compound	space group	system	experiment	functional	atomic volume [Å³ per atom]
rutile-type SiO2	-	uniaxial [100] strain of +1.5%	unstrained SiO2 (P42/mnm): volume 7.77 Å³/atom (300 K, diffraction)	PBEsol	8
LaPd2P2	I4/mmm	+3.6% equibiaxial strain in (001)	-	r²SCAN	18
alpha-quartz GeO2	-	uniaxial [1-100] strain of +1.5%	unstrained GeO2 (P3121): volume 13.54 Å³/atom (298 K, diffraction)	PBE	15
ordered Sc0.25In0.25Ga0.5N	Pm	-	-	PBEsol	13